Calculated properties

[DFT-PBEsol] trigonal INi2P (space group #156): cell volume per atom = 19.0 Å^3/atom
[WC] cubic CaTiO3 (space group Pm-3m): conduction-band effective mass = 0.54 m_e
[Tersoff (force field)] wurtzite BeO, (0001)-plane biaxial strain: +3.6%, cell clamped out of plane: E(ε) − E(0) = 31.21 meV/atom, average of the two in-plane principal stresses (tension taken as positive) = 17.39 GPa
[rigid-ion Morse (force field)] ScAlO3 (space group R3m), -2% uniaxial strain along [11-20]: E(ε) − E(0) = 2.979 meV/atom, uniaxial stress (+ tensile, − compressive) = -4.689 GPa
[DFT-PBE] HfMoSe2Te2, 2D slab: DOS within ~0.2 eV of EF = 0.582 states/eV per atom
[DFT-PBEsol] rhombohedral Al2O6SrZr (space group #155), lattice fixed to that of BaAl2ZrO6: mean nearest-neighbour distance = 1.991 angstrom, mean Sr-site bond distance (CN = 12) = 2.709 angstrom
[vdW-DF-C09] MgZnO2 (space group P3m1), -1.5% biaxial strain in the (0001) plane: cell volume per atom = 11.8 Å^3/atom
[SCAN] orthorhombic VW3 (space group #65): DOS within ~0.2 eV of EF = 0.448 states/eV per atom, ⟨vF⟩ = 6.347 10⁵ m/s
[optB86b-vdW] 3R-InSe, +1.6% uniaxial deformation along [11-20] (remark: doubtful: it includes the strain energy of another functional's geometry): E(ε) − E(0) = 0.755 meV/atom
[GFN1-xTB (tight binding)] TiSi2N4 (space group Pm), at 10 GPa (remark: doubtful: it relaxed to a cell whose proportions differ from the given one's by over 8%): cell volume per atom = 9.8 Å^3/atom
[rev-vdW-DF2] TaMoSe4 (space group P2/m), at 0.5 GPa: DOS within ~0.2 eV of EF = 0.535 states/eV per atom
[DFT-PBEsol] Al8AsPSb6 (space group Amm2): conduction-band effective mass = 0.18 m_e
[DFT-PBEsol] R-phase BiFeO3, (0001)-plane biaxial strain: +2.25%, cell clamped out of plane: theoretical lowest direct bandgap = 0.932 eV
[MACE-MPA-0 (machine-learned potential)] cubic Au4BiPb (space group #216) (remark: without LO-TO splitting): highest Γ-point phonon frequency = 151 cm⁻¹
[TPSS] tetragonal O6PtSr2Te (space group #87), pressure: 4 GPa (remark: doubtful: the gap is so narrow that the bands may be crossed or inverted): theoretical lowest direct bandgap = 0.117 eV
[PET-OMat-S (machine-learned potential)] monoclinic GeIr2Ni2Si3 (space group #6): isotropic shear modulus μ (Hill approximation) = 70.23 GPa, polycrystalline Young's modulus (Hill) = 185.6 GPa, Poisson's ratio (Hill) = 0.321, longitudinal sound velocity vl (polycrystalline) = 5.213 km s⁻¹, speed of sound (shear waves, polycrystal) = 2.676 km s⁻¹, Debye temperature derived from elastic moduli = 370.8 K
[DFT-PBEsol] cubic AlBa2O6Ta (space group #225): lowest ω_opt(Γ) (< 0 if imaginary) = 135.2 cm⁻¹, orientationally averaged electronic relative permittivity εr,∞ = 4.716, mean long-wavelength refractive index = 2.172, birefringence Δn (ne − no) = 0.000
[DFT-PBEsol] orthorhombic Ge6PbSi (space group #38), -1.6% uniaxial deformation along [010]: E(ε) − E(0) = 1.866 meV/atom, uniaxial stress (+ tensile, − compressive) = -1.587 GPa
[PBEsol0] zinc-blende AlP, (110)-plane biaxial strain: +2.4%, cell clamped out of plane: theoretical energy band gap = 2.85 eV; vs observed: unstrained AlP (F-43m): band gap = 2.5 eV (4 K, excitonic edge of the indirect gap)
[DFT-PBEsol] monoclinic ordered NiGe0.25Si0.75 (space group #4), (001)-plane biaxial strain: -4.5%, cell clamped out of plane (remark: doubtful): E(ε) − E(0) = 62.84 meV/atom
[DFT-PBE] orthorhombic AlAsGa3Sb3 (space group #38), biaxially strained by -1.2% in the (001) plane: cell volume per atom = 28.0 Å^3/atom
[SevenNet-l3i5 (machine-learned potential)] cubic Bi3In4Sb (space group #215): longitudinal sound velocity vl (polycrystalline) = 2.957 km s⁻¹, speed of sound (shear waves, polycrystal) = 1.301 km s⁻¹, Debye temperature derived from elastic moduli = 128.6 K
[AM05] monoclinic ordered SrI0.25Br1.75 (space group #8) (remark: doubtful): direction-averaged hole mass mh (harmonic mean) = 2.148 m_e
[MACE-MPA-0 (machine-learned potential)] rhombohedral HgMgSeTe (space group #160), -1.5% uniaxial deformation along [1-100]: lowest ω_opt(Γ) (< 0 if imaginary) = 37.45 cm⁻¹
[r²SCAN+rVV10] spinel AlO4V2 (space group #227), Imma input geometry (remark: not the ground state; doubtful: the cell's symmetry or starting geometry may have kept it from a lower structure): maximum spin magnetic moment on a single atom = 2.243 μB, total-energy difference E − E_Fd-3m = -0.02 meV/atom
[DFT (r2SCAN)] tetragonal LaNaO6Sn2 (space group #121): cell volume per atom = 12.9 Å^3/atom
[DFT-PBEsol] monoclinic Ca3MnO4 (space group #12), (010)-plane biaxial strain: +1%, cell clamped out of plane: magnetization M = 0.62 μ_B/atom
[mBJ] tetragonal Ca2HfO6Zr (space group #123): theoretical lowest direct bandgap = 4.902 eV
[DFT-PBE] Mg3NCl3 (space group Pm-3m): conduction-band effective mass = 0.25 m_e
[DFT (LDA)] Sc2TaNbO8 (space group P2), +4.5% shear strain between [010] and [100]: conduction-band effective mass = 2.01 m_e
[hybrid DFT (HSE06)] tetragonal AuNaO8Re2 (space group #82), lattice fixed to that of CuAuRe2O8: theoretical lowest direct bandgap = 2.331 eV
[PET-OMat-S (machine-learned potential)] rock-salt CTi, biaxially strained by +2% in the (111) plane (remark: without LO-TO splitting): highest Γ-point phonon frequency = 447 cm⁻¹